We ran r2SCAN on LaEu2Pt3Pb3 (Amm2) and found that its volume is 24.5 Å³/atom. Experiment gives AgH2As3O9 (P-1) a volume of 11.83 Å³/atom (293 K, diffraction). We ran r2SCAN on AgH₂As₃O₉ (P-1, no. 2) and found that its volume is 11.9 Å³/atom. When MgB₂S₄O₁₆ (C2/c, no. 15) is calculated with r2SCAN, the volume is 11.8 Å³/atom. When ReK₃Cl₂F₆ (C2/m, no. 12) is calculated with r2SCAN, the volume is 19.9 Å³/atom.